Calculated properties

HSE06+D3(BJ) run on γ-GaSe (R3m) finished: calculated Eg^dir = 1.863 eV [experiment: band gap 2.1 eV (Photoluminescence)]
DD-PBE0 run on ordered Sn0.75Ge0.25O2 (P-4m2), -2% biaxial strain in the (110) plane finished: calculated Eg^dir = 4.432 eV
DD-RSH-CAM run on Hf2GeN4 (I-42d) finished: calculated Eg^dir = 3.141 eV
DD-r2SCANH run on ordered AlP0.75As0.25 (I-42m), +1.2% uniaxial strain along [001] finished: calculated Eg^dir = 2.453 eV
TASK run on Cs2Cd2SSe2 (C2/m) finished: calculated Eg^dir = 2.922 eV
DFT-HSE06 run on Ge2N2O (Cmc21) finished: calculated Eg^dir = 4.575 eV
DFT-HSE06 run on WZ GaAs, +2.25% shear strain between [0001] and [11-20] finished: calculated Eg^dir = 1.251 eV, strain energy = 1.397 meV atom⁻¹, shearing stress (τ) = 0.867 GPa [experiment: unstrained GaAs (zincblende, F-43m): band gap 1.4 eV]
DFT-HSE06 run on Pb2SnS2Te (P-3m1), +2.4% uniaxial strain along [0001], other dimensions held finished: calculated Eg^dir = 0.659 eV, strain energy = 3.657 meV atom⁻¹, uniaxial stress (tension positive) = 1.775 GPa
DFT-HSE06 run on ScIn2AlN4 (Cmmm), at 3 GPa finished: calculated Eg^dir = 2.341 eV
optPBE-vdW run on KVOBr3Cl (P1) finished: calculated Eg^dir = 0.825 eV
PBE0 run on As2O2S (C2/c) finished: calculated Eg^dir = 3.324 eV
DFT-HSE06 run on ordered Sc0.75In0.25N (I4/mmm), at 4.5 GPa finished: calculated Eg^dir = 1.783 eV
GLLB-SC run on cubic antiperovskite Mg3NSb, at 10 GPa finished: calculated Eg^dir = 2.160 eV [experiment: Mg3NSb (Pm-3m): smallest direct gap 1.3 eV (film, 295 K, optical absorption onset)]
HISS run on TiRuFeGe (F-43m), +3% uniaxial strain along [001] finished: calculated Eg^dir = 1.929 eV, strain energy = 12.24 meV atom⁻¹, uniaxial stress (tension positive) = 10.10 GPa
AM05 run on KMg4Sb3 (P4/mmm) finished: calculated Eg^dir = 1.030 eV
DFT-HSE06 run on CsK2F3 (P-3m1) finished: calculated Eg^dir = 7.908 eV
DFT-r2SCAN run on NaCaLuH6 (P-6), -0.5% biaxial strain in the (0001) plane finished: calculated Eg^dir = 4.104 eV
PBEsol+SOC run on Pb2SnSTeSe (Imm2) (remark: doubtful: the gap is so narrow that the bands may be crossed or inverted) finished: calculated Eg^dir = 0.053 eV
DFT-PBEsol run on Y2O3 (P63/mmc) finished: calculated Eg^dir = 3.353 eV [experiment: Y2O3 (cubic bixbyite, Ia-3): optical gap 5.71 eV (powder, diffuse reflectance)]
r2SCAN0 run on PdSeO3 (P21/m), -1.6% biaxial strain in the (001) plane finished: calculated Eg^dir = 4.155 eV
HSE03 run on Ba2PI (P-3m1) finished: calculated Eg^dir = 1.953 eV
HSE12s run on 4H-SiC, at 15 GPa finished: calculated Eg^dir = 4.493 eV [experiment: SiC (cubic, F-43m) at ambient pressure: smallest direct gap 6.0 eV (300 K)]
PBE0 run on Zn2GeO4 (Cmmm) finished: calculated Eg^dir = 3.788 eV [experiment: Zn2GeO4 (willemite, R-3): band gap 4.6 eV]
GW (G0W0 from HSE06) run on ordered Mg0.5Zn0.5Se (P-4m2) finished: calculated Eg^dir = 3.593 eV
DD-r2SCANH run on ordered Ga0.2Al0.8As (Imm2) finished: calculated Eg^dir = 2.385 eV
DFT-HSE06 run on B6P2AsSb3 (P3m1), -0.8% biaxial strain in the (10-10) plane finished: calculated Eg^dir = 1.101 eV, strain energy = 2.119 meV atom⁻¹, direction-averaged in-plane stress σip (positive for tension) = -2.806 GPa
DD-RSH-CAM run on Ga3AlN4 (P-43m), +0.8% uniaxial strain along [001] finished: calculated Eg^dir = 4.050 eV [experiment: Ga3AlN4 (alloy, P63mc): band gap 3.95 eV (film, 106 nm, 300 K, spectroscopic ellipsometry)]
DFT (LDA) run on h-BN, at 2 GPa finished: calculated Eg^dir = 4.299 eV [experiment: BN (hexagonal (layered), P63/mmc): smallest direct gap 6.42 eV (film, 300 K, photocurrent excitation spectroscopy)]
DFT-r2SCAN run on Cs2PbSb2 (Ibam) finished: calculated Eg^dir = 0.643 eV
DFT-HSE06 run on K2Li2SnTe4 (Fmm2), +2.4% biaxial strain in the (001) plane finished: calculated Eg^dir = 2.044 eV
evGW0@r2SCAN run on SbF3 (Ama2), at 0.5 GPa finished: calculated Eg^dir = 7.858 eV
DFT-HSE06 run on ordered In0.5Ga0.5As0.25P0.75 (R3m), at 1 GPa finished: calculated Eg^dir = 0.791 eV